Computed values

Crystal & Symmetry & System & Method & Remark & Result & experiment \\
\hline
AlGaP2 & P3m1, no. 156 & pressure: 1 GPa & PBEsol & - & lattice constant a 3.830 Å; lattice constant c 6.305 Å; density 3.290 g/cm³; mean distance to the nearest neighbour 2.349 Å; shortest distance from P to its first shell of neighbours 2.348 Å; longest distance from P to its first shell of neighbours 2.365 Å & - \\
TiNiCdTe4 & - & 2D sheet, biaxial strain ε∥ = +1% & PBEsol & doubtful & work function 4.66 eV & - \\
RuMoN2 & P3m1, no. 156 & pressure: 5 GPa & r2SCAN & - & change in volume -1.755 % & - \\
AuTi3La2Si4 & P-4m2, no. 115 & - & SevenNet-0 (machine-learned potential) & - & volume 19.8 Å³/atom & - \\
InScY2N4 & R3m, no. 160 & - & PBEsol & - & lattice constant a 3.352 Å; lattice constant c 32.23 Å; density 6.252 g/cm³; mean distance to the nearest neighbour 2.334 Å; shortest distance from Y to its first shell of neighbours 2.370 Å; longest distance from Y to its first shell of neighbours 2.413 Å & - \\
Ge2PbC3 & P3m1, no. 156 & -2.25% [0001] uniaxial strain, lateral dimensions fixed & LDA & doubtful: so small a gap may close between the k-points & calculated band gap 0.04 eV & - \\
V2Ti4CN & P-3m1, no. 164 & - & r2SCAN & - & calculated band gap 0.00 eV & - \\
Ga4NP3 & P-4m2, no. 115 & - & PBE & - & lattice constant a 3.741 Å; lattice constant c 10.45 Å; density 4.381 g/cm³; mean distance to the nearest neighbour 2.257 Å; shortest distance from P to its first shell of neighbours 2.342 Å; longest distance from P to its first shell of neighbours 2.349 Å & - \\
PbSnSi14 & P-42m, no. 111 & - & LDA & - & volume 21.4 Å³/atom & - \\
elemental iron & I4/mmm, no. 139 & -3.6% equibiaxial strain in (110) & PBEsol & - & volume 9.9 Å³/atom & unstrained Fe (Im-3m): volume = 11.84 Å³/atom (diffraction) \\
MgC12 & - & 2D sheet, using the CdC12 cell parameters & PBEsol & - & mean distance to the nearest neighbour 1.603 Å; height between the outermost atoms 7.056 Å; mean distance from the Mg site to its 30 nearest neighbours 4.185 Å & - \\
In3GaP4 & Cm & +0.5% uniaxial strain along [001] & HSE06@PBE & - & calculated smallest direct gap 1.284 eV & In0.75Ga0.25P (P63mc): band gap = 1.6 eV (nanostructure, 10 K, photoluminescence assigned to band-to-band emission) \\
InCoNi2Sb & P3m1, no. 156 & - & PBEsol & - & density 9.093 g/cm³; mean distance to the nearest neighbour 2.471 Å; lattice constant a 4.103 Å; lattice constant c 5.171 Å; mean distance from the Co site to its 11 nearest neighbours 2.656 Å & - \\
Ti2SiGe & Pmma & - & r2SCAN & - & density of states within about 0.2 eV of the Fermi level 0.373 states/eV per atom & - \\
FeAgC2O6 & R-3, no. 148 & - & PBE0 & not the ground state & largest spin moment on one atom 4.123 μB & - \\
Zn2MgCdSe4 & P-42m, no. 111 & (110) in-plane biaxial strain of +2.4%, no out-of-plane cell relaxation & PBE+D3(BJ) & - & hole mass (harmonic mean over directions) 0.253 m_e & - \\
GeSn5N8 & I-4 & - & r2SCAN & - & elastic constant C33 152.2 GPa; elastic constant C44 85.60 GPa; Poisson's ratio (Hill average) 0.287; Vickers hardness (empirical estimate) 7.801 GPa & - \\
TiSiO4 & F-43m & - & GW (G0W0 from PBE) & - & calculated band gap 7.10 eV & - \\
ZnMgCl4 & Cmmm, no. 65 & - & PBE & - & mean electron effective mass 0.38 m_e & - \\
Sn2Cu2Ni3Co & Pm, no. 6 & - & MACE-MPA-0 (machine-learned potential) & - & formation energy -0.06 eV/atom & - \\
Sn3Si4C5Ge2 & Cm, no. 8 & -1.6% equibiaxial strain in (001) & SevenNet-0 (machine-learned potential) & - & volume 15.6 Å³/atom & - \\
Sn2CuAg & P-6m2, no. 187 & - & PET-OMat-S (machine-learned potential) & - & shear modulus (Hill average) 15.78 GPa; Young's modulus (Hill average) 43.53 GPa; elastic constant C11 77.28 GPa; elastic constant C12 63.14 GPa; elastic constant C13 41.97 GPa; elastic constant C33 92.29 GPa & - \\
cubic zirconium(III) nitride & - & uniaxial strain ε = +3% along [001] & PBE & - & volume 12.4 Å³/atom & unstrained ZrN (Fm-3m): volume = 11.99 Å³/atom (diffraction) \\
YAlGa4N6 & Cm & - & GW (G0W0 from PBEsol) & - & calculated smallest direct gap 3.149 eV & - \\